Relaxed structures from a DFT study of 2H-WSe2 (P63/mmc) with Ge on 2.08% of the Se sites (6.7×10²⁰ cm⁻³); bulk layered crystal, periodic array of neutral dopants, at the undoped r2SCAN+rVV10 lattice

They can include metastable forms, forms that only their symmetry keeps from distorting, and reference structures, such as a clean host or a free molecule. Many lattices were held, and may come from another functional.

A doped cell (1 Ge, 47 Se and 24 W atoms), relaxed in r2SCAN+rVV10 on the undoped crystal's lattice:
72
Lattice="-9.9001 -5.7158 0 -9.9001 5.7158 0 0 0 -13.1509" pbc="T T T"
Se -13.2 -1.91 -11.522
Se -9.9 -1.91 -11.522
Se -6.599 -1.909 -11.522
Se -18.151 0.948 -11.521
Se -11.55 0.95 -11.521
Se -4.949 0.948 -11.521
Se -14.85 0.95 -11.522
Se -8.25 0.95 -11.522
Se -1.65 0.95 -11.525
Se -13.201 3.807 -11.525
Se -9.899 3.807 -11.525
Se -6.601 3.806 -11.522
W -14.85 -0.957 -9.854
W -11.55 -0.956 -9.852
W -8.25 -0.957 -9.854
W -16.501 1.901 -9.852
W -6.599 1.901 -9.852
W -11.55 4.76 -9.859
W -9.901 -3.816 -9.849
W -4.948 -0.958 -9.849
W -13.199 1.904 -9.85
W -9.901 1.903 -9.85
W -3.298 1.9 -9.849
W -8.252 4.758 -9.849
Se -13.2 -1.908 -8.185
Se -9.9 -1.908 -8.186
Se -6.601 -1.911 -8.185
Se -18.15 0.947 -8.183
Se -14.851 0.947 -8.185
Se -11.55 0.948 -8.184
Se -8.249 0.947 -8.185
Se -4.949 0.947 -8.183
Se -1.65 0.938 -8.179
Se -13.19 3.811 -8.18
Se -9.909 3.811 -8.18
Se -6.598 3.805 -8.185
Se -13.217 -3.789 -4.977
Se -9.875 -3.79 -4.978
Se -14.846 -0.951 -4.966
Se -11.547 -0.96 -4.952
Se -8.246 -0.951 -4.966
Se -18.118 -0.943 -4.978
Se -4.974 -0.943 -4.978
Se -16.489 1.911 -4.952
Se -13.203 1.878 -4.978
Se -9.889 1.879 -4.978
Se -6.604 1.911 -4.952
Ge -1.645 -0.95 -4.713
W -8.246 -4.762 -3.298
W -11.546 -4.641 -3.303
W -3.4 -1.964 -3.304
W -16.487 -1.887 -3.289
W -13.215 -1.904 -3.289
W -9.877 -1.905 -3.289
W -6.605 -1.888 -3.289
W -14.837 0.938 -3.289
W -8.256 0.938 -3.289
W -11.547 0.953 -3.298
W -4.947 0.954 -3.298
W -9.792 3.752 -3.303
Se -1.647 -0.952 -1.744
Se -13.218 -3.796 -1.608
Se -9.875 -3.796 -1.608
Se -6.595 -3.808 -1.63
Se -14.846 -0.951 -1.612
Se -11.547 -0.953 -1.63
Se -8.246 -0.951 -1.612
Se -18.124 -0.94 -1.608
Se -4.969 -0.94 -1.609
Se -13.198 1.882 -1.609
Se -9.896 1.881 -1.608
Se -6.599 1.908 -1.63
